Computed values

[r2SCAN] Mg2Ir3PtSi4 [P-4m2]: average volume per atom = 16 Å3/atom
[r2SCAN] Sc2MgTiN [P4/mmm]: average volume per atom = 17 Å3/atom
[r²SCAN+rVV10] C4H6Cl4N2Te [P-1]: average volume per atom = 15 Å3/atom [measured: volume = 16.34 Å³/atom (123 K, diffraction)]
[r2SCAN] Ru5Al4Si [P4/mmm]: average volume per atom = 13 Å3/atom
[r2SCAN] Zr2Ag4Zn3 [Fmmm]: average volume per atom = 17 Å3/atom
[r2SCAN] V3Cr2Ga [P4/mmm]: average volume per atom = 13 Å3/atom
[r2SCAN] YNiCu2 [Cmcm]: average volume per atom = 15 Å3/atom
[r2SCAN] Ca6Au2P [P21/c]: average volume per atom = 31 Å3/atom
[r²SCAN+rVV10] RbAg2NbSe4 [Ama2]: average volume per atom = 30 Å3/atom
[r2SCAN] V3Ni20B6 [Fm-3m]: average volume per atom = 10 Å3/atom
[r²SCAN+U] Mn3(PO4)2 [P21/c]: average volume per atom = 12 Å3/atom [measured: volume = 12.00 Å³/atom (diffraction)]
[r2SCAN] Cu2MnTi3S8 [R-3m]: average volume per atom = 18 Å3/atom
[r2SCAN] Mg3CuAl3Si2 [P-62m]: average volume per atom = 17 Å3/atom
[r2SCAN] NbIrAl2 [P4/mmm]: average volume per atom = 15 Å3/atom
[r2SCAN] HfPd9Te2 [P4/mmm]: average volume per atom = 17 Å3/atom
[r2SCAN] YPd8In2 [C2/m]: average volume per atom = 17 Å3/atom